Simulation summary

At the r²SCAN+rVV10 level, tetragonal Ge2SbO6 (space group P4_2/mnm, No. 136) shows a minimum ħω_p over polarizations of 2.03 eV, a second-largest principal plasma energy ħω_p as a fraction of the largest of 1, a total solar absorptance of a smooth, flat surface of 74 %, a light transmittance τv of a layer of thickness 10 nm under daylight illumination of 79 %, a localized surface plasmon resonance quality factor −ε1/ε2 at 633 nm of 0.00 and an optical reflectance for 633 nm light of 14 %.
In experiments on ZnSnAs2 (I-42d), the formation enthalpy is -58.6 kJ/mol. At the r²SCAN+rVV10 level, chalcopyrite zinc tin arsenide (without spin polarization) shows a formation enthalpy of -0.25 eV atom⁻¹.
At the r²SCAN+U level, triclinic Cs3NiO2(O2) (space group P-1, No. 2) (remark: the magnetic order is undecided) shows a largest local moment of 0.83 Bohr magnetons, a magnetization of 0.06 T and an energy change from FM to the most stable non-FM ordering of 0.0 meV per magnetic atom.
According to r2SCAN, MgIn2O4 (space group R3m) has a total magnetic moment per atom of 0.00 μB per atom.
At the r2SCAN level, rhombohedral GeAs3 (space group R-3m, No. 166) shows a density ρ of 5.62 g/cm3, a signed distance to the hull of all other phases (positive above) of 91 meV per atom, a cohesive energy per atom of 3.07 eV atom⁻¹ and a N(EF) of 0.23 per eV per atom.
According to LDA, Cr3S4-type tricobalt tetraselenide has a bulk modulus B0 of 130 GPa.
In the lab, SnO2 (rutile, P42/mnm) shows an ionisation energy of 8.5 eV. According to r2SCAN, a (110) slab of columbite-type tin dioxide has an ionisation energy of 7.47 eV.
At the r2SCAN level, rhombohedral Ru4AlSi3 (space group R-3m, No. 166) shows a formation enthalpy of -0.73 eV atom⁻¹.
At the perturbation theory (r²SCAN) level, rhombohedral Bi2GaAsTe6 (space group R-3, No. 148) shows a high-frequency dielectric constant used as input to AMSET of 15.8.
According to PBEsol, Sc4AsSe3 (space group P-3m1) has a total magnetic moment per atom of 0.00 μB per atom.
According to Meep, on r²SCAN with the gap of HSE06, monoclinic CaPbLuTaO6 (space group P2_1, No. 4) (gap: HSE06, wavelength: 193, period: 100, width: 30, height: 150) has a wire-grid polarizer extinction ratio at 193 nm of 35.9 dB and a wire-grid polarizer transmittance at 193 nm of 22 %.
At the r2SCAN level, cubic NbVTc2 (space group Fm-3m, No. 225) shows a G of 123 GPa and a Young modulus of 318 GPa.
At the HSE06 level, rhombohedral Tm3O4F (space group R-3m, No. 166) (remark: 4f levels left out) shows a theoretical band gap of 6.02 eV.
At the r2SCAN level, orthorhombic PaOs2 (space group C222_1, No. 20) (without spin polarization) shows a density ρ of 18.95 g/cm3, a cohesive energy per atom of 7.85 eV atom⁻¹ and a N(EF) of 1.16 per eV per atom.
At the r²SCAN+rVV10 level, trigonal Ca2Y3Te4F2 (space group P-3m1, No. 164) shows a total magnetic moment per atom of 0.00 μB per atom.
At the r2SCAN level, orthorhombic Nd2B5C3 (space group Amm2, No. 38) shows a formation enthalpy of -0.43 eV atom⁻¹.
At the r²SCANh level, tetragonal NiIn2O4 (space group P4_122, No. 91) shows a largest local moment of 1.70 Bohr magnetons, a magnetization of 0.00 T and an energy change from FM to the most stable non-FM ordering of -2 meV per magnetic atom.
At the perturbation theory (r²SCAN) level, monoclinic La3Au3BiSb3 (space group C2, No. 5) shows a high-frequency dielectric constant used as input to AMSET of 24.1.
At the r2SCAN level, the (010) surface of LuGa2Al (space group Cmcm) shows a surface formation energy of 1.07 J/m^2.
According to r²SCAN+U, orthorhombic LuAlMoO6 (space group Pna2_1, No. 33) has a bulk modulus B0 of 191 GPa.
At the r2SCAN level, tetragonal Sr2Ac3N3H4 (space group I4/mmm, No. 139) shows a closest approach in energy of the top valence band to the next lower band around the VBM of 0.00 eV, a smallest principal effective mass of holes of 0.53 m_e, an absolute VBM offset between spin channels of 0.00 eV and an energy separation between the highest and second-highest valence bands at the VBM k-point of 0.00 eV.
At the r²SCAN+rVV10 level, cubic Cd7In6Si4As16 (space group I-43m, No. 217) shows a formation enthalpy of -0.15 eV atom⁻¹.
At the Boltzmann equation in PET-OMat, on a structure that the potential relaxed and DFT didn't level, monoclinic Cu2MnS2 (space group C2, No. 5) (temperature: 300) (remark: without scattering by spins) shows a lattice thermal conductivity along the b axis at 300 K from the Boltzmann transport equation with a machine-learning potential of 1.21 W/m-K and a c-axis lattice thermal conductivity at 300 K from the Boltzmann transport equation with a machine-learned potential of 0.84 W/m-K.
According to r²SCAN+U, trigonal BiCoTeO6 (space group P-31c, No. 163) has a r2SCAN+U phonon thermal conductivity in the a direction at 300 K from Boltzmann transport theory of 9.11 W/m-K, a b-axis lattice thermal conductivity κl at T = 300 K from Boltzmann transport theory at the r²SCAN+U level of 9.11 W/m-K, a κph ∥ c (300 K, BTE, r2SCAN with Hubbard U) of 6.11 W/m-K, a r2SCAN+U Boltzmann-transport lattice thermal conductivity κl along the highest-κ direction at 300 K of 9.11 W/m-K, a Λ50 (r2SCAN+U phonon BTE, 300 K) of 23.7 nm and a directionally averaged isotopically pure lattice thermal conductivity κ_lat at 300 K from the Boltzmann transport equation with r²SCAN+U of 8.16 W/m-K.
According to r²SCAN+rVV10, the (13-3) surface of Cd3Se2S (space group Cc) has a surface formation energy of 0.51 J/m^2.
At the r2SCAN level, monoclinic Cs2Sr2SbAsO6 (space group P2_1, No. 4) shows a formation enthalpy of -2.12 eV atom⁻¹.
According to PBEsol, trigonal Ga6ON5 (space group P3m1, No. 156) has a formation enthalpy of -0.64 eV atom⁻¹.
In experiments on PoO2 (Fm-3m), the volume is 14.93 Å³/atom (diffraction). According to r2SCAN, hexagonal PoO2 (polonium dioxide) (space group P6_3/mmc, No. 194) has an atomic volume of 32.1 Å³ per atom.
According to Boltzmann equation in PET-MAD, on a structure that the potential relaxed and DFT didn't, monoclinic YCo3O6 (space group C2/m, No. 12) (temperature: 300) has an average phonon thermal conductivity at 300 K from Boltzmann transport with an ML potential of 27.17 W/m-K, a maximum directional lattice thermal conductivity κ_lat at T = 300 K (BTE with MLIP force constants) of 38.99 W/m-K, a lattice contribution to the thermal conductivity at 300 K, minimized over direction (Boltzmann equation, ML interatomic potential) of 11.89 W/m-K, a max-to-min anisotropy ratio of the phonon thermal conductivity at 300 K from BTE calculations with a machine-learned force field of 3.28, a directionally averaged lattice thermal conductivity κL of the isotopically pure crystal at 300 K from the phonon BTE with an ML potential of 27.20 W/m-K and a MLIP-predicted mean relative line width of the phonon modes at 300 K from the Peierls-Boltzmann equation of 0.55 %.
At the perturbation theory (r²SCAN) level, tetragonal CdAs2 (cadmium diarsenide) (space group I4_122, No. 98) (temperature: 300, bands: hse06, carriers: holes, doping: 19) shows a high-frequency dielectric constant used as input to AMSET of 12.4.
According to r2SCAN, orthorhombic YCrS3 (space group Pnma, No. 62) has a largest local moment of 2.68 Bohr magnetons, a magnetization of 0.00 T and an energy change from FM to the most stable non-FM ordering of -9 meV per magnetic atom.
At the Boltzmann transport with scattering in proportion to the density of states (r²SCAN's bands fitted to HSE06's, with spin-orbit coupling) level, tetragonal LiAuGa2Te4 (space group I-42m, No. 121) (temperature: 600, bands: hse06, doping: 19) shows a Seebeck coefficient α at 600 K for 10¹⁹ cm⁻³ electron doping with relaxation time τ ∝ 1/DOS of -217 uV/K and a p-type Seebeck coefficient S (10¹⁹ cm⁻³, 600 K, DOS-proportional scattering) of 196 uV/K.